Calculated properties

Co2ITh2 (P63/mmc), without spin polarization by r2SCAN+rVV10 → heat of formation -0.5 eV atom⁻¹
KZn2(BO3)Cl2 (R32) by HSE06 → magnetic moment 0.0 μ_B/atom
BiLi7S2 (I41md) by PBE → calculated bandgap energy 2.0 eV
BaCuN (C2/c) by HSE06 → calculated bandgap energy 0.5 eV
lanthanum borate (R-3c) by HSE06 → calculated bandgap energy 6.3 eV
AgVF7 (P21) by r2SCAN+U → heat of formation -2.3 eV atom⁻¹
aluminum arsenite (R-3) by r2SCAN+D4 → calculated bandgap energy 4.3 eV
GaPd2Pt (P4/mbm) by r2SCAN → bulk elastic modulus 191 GPa
B2Li8O7 (P2) by r2SCAN → heat of formation -2.2 eV atom⁻¹
CsCuSe4 (P-1) by r2SCAN → crystallographic density D_x 4.50 g/cm3, formation energy with respect to competing phases 9 meV/atom, cohesive energy 2.95 eV atom⁻¹
Ba3O6Tm2 (R-3c) by HSE06 (remark: 4f levels left out) → calculated bandgap energy 5.0 eV
Cl3RbTi (P63/mmc) by r2SCAN+rVV10 → largest atom-resolved magnetic moment 1.33 Bohr magnetons, energy of the lowest non-ferromagnetic order relative to the ferromagnetic state -122 meV per magnetic atom
magnesium indium selenide (P21/m) by r2SCAN+rVV10 → crystallographic density D_x 4.93 g/cm3, formation energy with respect to competing phases 26 meV/atom, cohesive energy 3.45 eV atom⁻¹
Ba2DyGaS5 (Cmc21) by PBE → volume per atom 27 Å3/atom
Li2O2Pd (Immm) by r2SCAN+rVV10 → volume per atom 10 Å3/atom [experiment: volume = 10.41 Å³/atom (diffraction)]
AuIn2LiSe4 (C2/m) by r2SCAN+rVV10 → crystallographic density D_x 6.14 g/cm3, cohesive energy 3.37 eV atom⁻¹
MnFeO3 (Ibca) by r2SCAN+U (remark: the magnetic order is undecided) → largest atom-resolved magnetic moment 3.98 Bohr magnetons
Cs4HgAs2 (R-3m) by r2SCAN+rVV10 → calculated smallest direct gap 1.20 eV
potassium tetrachlorochromate(II) (P21/c) by r2SCAN+U+rVV10 → calculated bandgap energy 2.2 eV
KSc2InTe4 (P2/m) by HSE06 → calculated bandgap energy 0.7 eV
F6KNi2 (Fm-3m) by r2SCAN → magnetic moment 0.3 μ_B/atom
ZrOTe (P213) by r2SCAN+rVV10 → heat of formation -2.2 eV atom⁻¹
ClNa4O4Ta (P-1) by PBE → calculated bandgap energy 4.0 eV
F4MnTl (C2/c) by PBE → magnetic moment 0.7 μ_B/atom
LiTcTi2 (P4/mmm) by r2SCAN → largest atom-resolved magnetic moment 0.37 Bohr magnetons, saturation magnetisation μ_0M_s 0.19 T, magnitude of the spin polarisation of the Fermi-level density of states 12 %
CoHTi (Pmma) by r2SCAN → magnetic moment 0.0 μ_B/atom
Mn2NiO6Y (Immm) by r2SCAN → calculated bandgap energy 0.0 eV
CrHfSe4Tl (P2/m) by r2SCAN → crystallographic density D_x 6.41 g/cm3, formation energy with respect to competing phases -1 meV/atom, cohesive energy 4.24 eV atom⁻¹
CsFeO2 (P212121) by r2SCAN → magnetic moment 0.0 μ_B/atom
Co3GaS2Sn (R3m) by PBE → crystallographic density D_x 6.83 g/cm3, formation energy with respect to competing phases 29 meV/atom, cohesive energy 4.21 eV atom⁻¹, DOS at E_F 0.17 per eV per atom
manganese(II) fluoride (I41/amd) by r2SCAN+U+rVV10 → magnetic moment 0.0 μ_B/atom
TiGaGe (I41/amd), no spin by r2SCAN → calculated bandgap energy 0.0 eV